Simulation summary

| crystal | space group | system | theory | remark | volume [Å³/atom] | observed |
|---|---|---|---|---|---|---|
| Mg2Pb4S3Se3 | Cm | - | HISS | - | 24.8 | - |
| MnCu2Ga | P4/mmm | - | DFT-r2SCAN | not the ground state | 13.0 | - |
| Pb3ZnSTe2Se | Pm | - | DFT-HSE06 | - | 31.4 | - |
| MgLu2SnO6 | R-3 | - | DFT-r2SCAN | - | 12.4 | - |
| KBr2 | C2/m | +1.5% biaxial strain in the (100) plane | AM05 | - | 42.9 | - |
| WGe2 | Fddd | - | DFT-PBEsol | - | 15.0 | - |
| SrAuGe3 | I4mm | - | DFT (LDA) | - | 20.7 | - |
| TiNi2Sn | Fm-3m | - | DFT-PBEsol | - | 13.8 | volume = 14.11 Å³/atom (diffraction) |
| Al2O3 | R3m | -1.5% biaxial strain in the (0001) plane | rigid-ion Morse (force field) | - | 8.6 | unstrained Al2O3 (R-3c): volume = 8.50 Å³/atom (diffraction) |
| RbKAgSb | Ama2 | - | rev-vdW-DF2 | - | 35.5 | - |
| BiPS | P1 | - | rVV10 | doubtful: the cells may differ in a second way, such as a distortion that only some of them made, so their differences needn't come from the stated change | 26.3 | - |
| GaAlSTeSe | P1 | - | DFT-r2SCAN | - | 26.8 | - |
| Th2N2Se | P-3m1 | +1% uniaxial strain along [1-100] | LAK | - | 21.1 | - |
| ScSb3Se4TeS | Pm | - | DFT (LDA) | - | 25.4 | - |
| Ti2VC2 | R-3m | - | DFT (LDA) | - | 10.9 | - |
| NbNiPt | C2/c | +1.5% biaxial strain in the (001) plane | PET-MAD-S 1.6 (machine-learned potential) | - | 14.7 | - |
| CaPtPb2O6 | Cmmm | - | optB88-vdW | - | 15.0 | - |
| CaMg2Sb2 | P-3m1 | - | DFT (LDA) | - | 26.7 | volume = 28.51 Å³/atom (diffraction) |
| HfTiMoZn | P4mm | - | vdW-DF3-opt2 | - | 16.6 | - |
| VRu | P4/mmm | - | DFT-PBEsol | - | 13.1 | volume = 13.55 Å³/atom (diffraction) |
| La2ScSnN | P4/mmm | - | DFT-r2SCAN | - | 24.1 | - |
| In3GaSbPAs2 | Cm | - | SevenNet-l3i5 (machine-learned potential) | - | 28.9 | - |
| Au5In | R32 | - | BEEF-vdW | - | 19.3 | - |
| L12 TiPd3 | - | +3% uniaxial strain along [111] | DFT-r2SCAN | - | 15.0 | unstrained TiPd3 (Pm-3m): volume = 13.94 Å³/atom (diffraction) |